Computed values

Formula  Symmetry  Case  lab value  Method  Remark  Net magnetic moment [μB per atom]
Mo$_{2}$V$_{2}$S$_{7}$Te  P3m1  -  -  PBE+D3(BJ)  -  0.12
IrRuCl$_{6}$  -  sheet  -  HSE06 hybrid DFT  -  0.12
CuFeI$_{4}$  Cm  (001) in-plane biaxial strain of -4.5%  -  DFT (PBE)  -  0.66
CrFePt2  P4/mmm  -  -  DFT (PBEsol)  -  0.00
Ru$_{2}$Ni  Fm$\bar{3}$m  in the unit cell of Fe$_{2}$Ni  -  revPBE  -  0.00
TaCrMo4N6  P3m1  -  -  DFT-LDA  -  0.00
VSnSe4  -  sheet, +1.5% biaxial strain in its plane  -  DFT (PBE)  -  0.15
Mn$_{2}$AlB$_{2}$ MAB phase  -  -  -  DFT (PBEsol)  -  0.13
Mo$_{4}$CoNi  R$\bar{3}$m  -  -  DFT-LDA  doubtful  0.00
VPtTe4  P2/m  -  -  r²SCAN+rVV10  -  0.30
Fe$_{3}$Co$_{4}$Pt  Cmmm  -  -  AM05  -  1.89
NaTiNI  R3m  -  -  r2SCAN meta-GGA  -  0.25
VPBr  -  sheet, -1% in-plane biaxial strain  -  HSE06 hybrid DFT  doubtful: the run may have ended in a false, metastable or unconverged electronic or spin state  0.33
MnPdAgIn  F$\bar{4}$3m  -  -  DFT (PBEsol)  -  1.01
PtFe3Mn4O12  P-1  -  -  r2SCAN meta-GGA  -  0.10
YBaCuFeO5  P4mm  +1.2% biaxial strain in the (001) plane  -  DFT (PBEsol)  -  0.49
Fe2PtPdNi8  Pm  -4.5% uniaxial strain along [001]  -  DFT (PBE)  -  0.95
Fe  Im-3m  started as bcc  saturation moment per atom = 2.22 μB (magnetization)  TPSS  -  2.19
CrTi$_{4}$NbN$_{6}$  P$\bar{3}$m1  -  -  LAK  -  0.19
Na$_{2}$Fe$_{2}$O$_{3}$F$_{2}$  C2/m  -  -  PBE+U  -  0.00
SrCo$_{2}$As$_{2}$  I4/mmm  -  -  r2SCAN meta-GGA  -  0.24
LiFe6Ga4  R-3m  -3% biaxial strain in the (0001) plane  -  DFT (PBEsol)  -  1.00
CaCu5-type LaCo$_{5}$  -  (0001) in-plane biaxial strain of +2%  unstrained LaCo5 (P6/mmm): saturation moment per atom = 1.22 μB  r²SCAN+rVV10  -  1.32
Rb$_{2}$CrMnF$_{10}$  Pmc2$_{1}$  -  -  r2SCAN meta-GGA  -  0.00
Fe$_{3}$NiSi  P2$_{1}$3  (001) in-plane biaxial strain of +3.6%  -  DFT (PBEsol)  -  1.37
HfVTi$_{2}$O$_{8}$  Cmmm  -  -  vdW-DF-C09  -  0.08
EuCo$_{3}$Al$_{2}$  P6/mmm  -  -  PBE+U  -  0.85
La$_{4}$CoZn  F$\bar{4}$3m  -  -  DFT (PBE)  -  0.00
normal spinel Fe$_{2}$TiO$_{4}$  -  -  saturation moment per atom = 0.029 μB (ulvöspinel, in a saturating field, approximate; weak net moment of a nominal antiferromagnet)  DFT-LDA  -  1.14
CdI2-type VTe$_{2}$  -  -  -  r2SCAN meta-GGA  -  0.43
Fe3Cu2Zn8  I-42m  -  -  DFT (PBE)  -  0.19
Ni2In-type MnNiGe  -  +1.5% axial strain in the [1$\bar{1}$00] direction  -  DFT (PBE)  -  1.00